Calculated properties

Compound	Space group	System	Functional	Result	experimental value
MnP-type IrSi	Pnma	-	PBEsol	volume 14.0 Å³/atom	volume = 13.99 Å³/atom (diffraction)
BiSb	No. 160	-	r2SCAN+D4	volume 33.4 Å³/atom	-
Ta2ZnGa2Al3	P-4m2	-	HSE06, intrinsic part, bands filled at 300 K	spin Hall conductivity σSH from the HSE06 hybrid functional -298 ħ/e S/cm; unconventional spin Hall conductivity (HSE06, spin polarisation along the spin flow) 70 ħ/e S/cm	-
Ba2Nb2O7	No. 2	-	r²SCAN	shear elastic modulus 17 GPa; modulus of elasticity 45 GPa	-
Li2ZnSnTe4	No. 121	-	HSE06	calculated band gap Eg 1.39 eV	-
LaP2	No. 9	-	r²SCAN	lattice contribution to the thermal conductivity at 300 K, maximized over direction (Boltzmann equation, r2SCAN functional) 3.19 W/m-K	-
Ta4MoFe	No. 123	-	r²SCAN	ρ_calc 14.80 g cm⁻³; decomposition energy ΔEd (compound minus competing phases) 17 meV per atom; energy of cohesion 7.12 eV per atom; DOS at the Fermi level 0.57 per eV per atom	-
shandite-type Rh3Pb2S2	-	-	r2SCAN, from the Fermi surface	mean plasma frequency 2.72 eV	-
FeSn4	P4/mmm	-	r²SCAN	redness minus yellowness (a* − b*) 1.0	-
Pu2Si3	Cmcm	-	r²SCAN	calculated band gap Eg 0.00 eV	-
AuPb	No. 194	(11-21) facet	r²SCAN	electron work function 3.94 eV	-
Cr8Tc	No. 148	-	r²SCAN	shear elastic modulus 121 GPa; modulus of elasticity 279 GPa	-
Bi6FeNb3O18	No. 1	-	HSE06	calculated minimum vertical gap between the valence and conduction bands 3.74 eV	-
BaPt	No. 194	(10-10) facet	r2SCAN+rVV10	electron work function 1.98 eV	-
Sr6Sb3O	No. 36	-	r2SCAN+rVV10, from the optical spectrum	Drude plasma frequency 1.40 eV	-
InSbSe4	No. 10	temperature: 300	r2SCAN+rVV10	τ_4ph⁻¹/τ_tot⁻¹ for heat-carrying modes (r2SCAN-BTE, T = 300 K) 5.5 %; cutoff MFP giving half of the total lattice thermal conductivity at 300 K by the BTE with the r2SCAN meta-GGA 28.0 nm	-
LaGaBiSb	No. 20	-	r2SCAN+rVV10	width of the spectral range with hyperbolic behavior 0.27 eV; CIE 1976 a,b chroma 2; L* colour parameter 75; a* value 0.00; b* -2; minimum plasma energy over polarizations 0.82 eV	-
Ga5As3S3	No. 25	-	r2SCAN+rVV10	volume 22.5 Å³/atom	-
Sr3CaGe8	R32	-	r²SCAN	magnetic moment per atom 0.00 μB/atom	-
CdGaSbTe	No. 29	-	HSE06	calculated minimum vertical gap between the valence and conduction bands 1.20 eV	-
Sc2Co2Ni15	No. 194	-	r²SCAN	formation energy per atom -0.14 eV per atom	-
Sc2ZnS	Cmcm	-	G0W0 from r2SCAN	G0W0 quasiparticle lifetime of electrons 2 eV above the Fermi level 2.95 fs; G0W0 electron inelastic mean free path at 2 eV 0.7 nm; G0W0 electron inelastic mean free path at 5 eV 0.3 nm; τh at 2 eV (G₀W₀) 2.0 fs; hot-hole inelastic mean free path λh at 2 eV from one-shot GW 1.0 nm	-
YMg2In3	Pmmm	-	PBEsol	volume 23.2 Å³/atom	-
D022 HfGa3	No. 139	-	r²SCAN	twice the first moment of the Eliashberg function α²F(ω) in r2SCAN 82 meV²; α²F-weighted log-average phonon energy from r2SCAN 14.3 meV; clean-limit depairing current density 0.00 MA/cm²	-
Ti5VC5	No. 12	(101) facet	r²SCAN	surface energy per unit area 1.77 J/m²	-
Cr4SnS8	No. 216	-	r2SCAN+U	volume 20.2 Å³/atom	-
Mg3ZnO4	I4/mmm	-	HSE06	calculated minimum vertical gap between the valence and conduction bands 5.51 eV	-
beta-GaS	-	-	r2SCAN+rVV10	lattice contribution to the thermal conductivity at 300 K, maximized over direction (Boltzmann equation, r2SCAN functional) 40.45 W/m-K	-
Sr3Zn2P4	No. 12	-	r2SCAN+rVV10	formation energy per atom -1.03 eV per atom	-
Sc2Rh3Au3	No. 47	-	r²SCAN	calculated band gap Eg 0.00 eV	-
Sc2IrGa	No. 123	(103) facet	r²SCAN	electron work function 3.71 eV	-
chalcopyrite-type LiPN2	-	-	full matrix elements in PBEsol, on HSE06's bands	mobility of electrons from a full-matrix-element calculation 300 cm²/Vs	-